{"formula": "CaIn2Se4", "sg": "I-42m", "xc": "MACE-MPA-0 (machine-learned potential)", "elastic constant C44 [GPa]": 4.74, "Poisson's ratio (Hill average)": 0.371}
{"formula": "trigonal Au3NaSe2", "sg": "P-3m1", "xc": "GW (G0W0@LDA)", "calculated band gap [eV]": 1.17}
{"formula": "double perovskite Cl6Cs2NaY", "case": "at p = 1.5 GPa", "xc": "r2SCAN meta-GGA", "volume [Å³ per atom]": 29.1, "observed": "Cl6Cs2NaY (Fm-3m) at ambient pressure: volume = 30.97 Å³/atom (diffraction)"}
{"formula": "La8Fe4O17", "sg": "C2", "xc": "PBE+U", "largest spin moment on one atom [μB]": 4.220}